Calculated properties

Formula; Space group; Functional; Result; experiment
UNi2B2C; I4/mmm; r²SCAN; "crystal density 10.01 g/cm^3; energy above the lowest-energy combination of other phases -23 meV atom⁻¹; atomisation energy per atom 6.23 eV atom⁻¹; electronic density of states at the Fermi level N(EF) 0.79 per eV per atom"; -
half-Heusler HfPdSn; #216; r²SCAN; average volume per atom 21.1 A^3/atom; volume 20.83 Å³/atom (diffraction)
Li2CrN2; P-4m2; r²SCAN; ΔHf -0.55 eV atom⁻¹; -
Heusler Ru2TiGa; -; GGA-PBE; average volume per atom 14.2 A^3/atom; -